| compound | symmetry | method | remark | result | observed |
|---|---|---|---|---|---|
| Tl3PS4 | Pnma | MS2 | - | unit-cell edge length a 8.883 Å; length of lattice vector b 10.804 Å; lattice parameter c 9.070 Å | a = 8.733, b = 10.849, c = 8.959 Å (diffraction, on the paper's own axes) |
| Fe₂(SeO₃)₃ (ferric selenite) | P6₃/m | rVV10 | - | average volume per atom 14 A^3/atom | volume 14.04 Å³/atom (293 K, diffraction) |
| orthorhombic iron ditelluride | - | HSE06+D3 | - | calculated direct gap Eg^dir 1.59 eV | - |
| CsSnI₃ (cesium tin iodide) | Pnma | PBEsol | it relaxed far from the starting structure | formation energy -0.9 eV/atom | - |
| FeB-type titanium monosilicide | Pnma | HSEsol | - | unit-cell edge length a 6.411 Å; length of lattice vector b 3.605 Å; lattice parameter c 4.940 Å | a = 6.55, b = 3.64, c = 4.99 Å (published cell of synthetic TiSi, on the paper's own axes) |
| C15 GdRh₂ | - | optB86b-vdW | - | net magnetization 2.3 μB/atom | saturation moment per atom 2.343 μB (magnetisation in fields up to 50 kOe) |
| rock salt sodium hydride | - | r2SCAN+rVV10 | - | formation energy -0.3 eV/atom | formation enthalpy -56.3 kJ/mol (at 298 K, from a table of selected values) |
| Cr₅Ge₃ | I4/mcm | PET-OMATPES (a learned potential that was trained on r2SCAN), at its own relaxed structure and not DFT's | - | formation energy -0.1 eV/atom | - |
| skutterudite rhodium triantimonide | - | AM05 | - | C33 192 GPa; C44 49.0 GPa; C66 49.0 GPa | - |
| hexagonal sodium antimonide | - | r2SCAN+rVV10 | - | unit-cell edge length a 5.305 Å; lattice parameter c 9.436 Å | a = 5.355, c = 9.496 Å (Na3As type) |
| skutterudite PrRu₄P₁₂ | - | PBEsol | - | bulk modulus K 180 GPa | bulk modulus 207 GPa (give or take 12, at room temperature, by x-ray diffraction under pressure, on a powder) |
| cubic strontium titanate | Pm3̄m | RPBE | - | C33 285 GPa; C44 106 GPa; C66 106 GPa | C44 123.6 GPa (cubic, single crystal) |
| Tl₄Nb₂S₁₁ | P1̄ | PBE+D3 | D3 may have made this false | calculated direct gap Eg^dir 1.20 eV | - |
| hexagonal close-packed ruthenium | - | BLYP | - | isotropic modulus of rigidity 163 GPa; isotropic modulus of elasticity E 408 GPa; Poisson coefficient ν in the isotropic approximation 0.249; C11 480 GPa; C12 158 GPa; C13 155 GPa | shear modulus 172.6 GPa, Young's modulus 414 GPa (hcp, 293 K, static), Poisson's ratio 0.25 (hcp), C11 563 GPa (hexagonal, single crystal, 298 K), C12 187.8 GPa (hcp, single crystal, 298 K, adiabatic), C13 167.3 GPa |
| WCl₄ (tungsten tetrachloride) | C2/m | r2SCAN+D3 | - | net magnetization 0.0 μB/atom | - |
| CsSCN (cesium thiocyanate) | Pnma | RPBE | it relaxed far from the starting structure | calculated VBM–CBM gap 4.0 eV | - |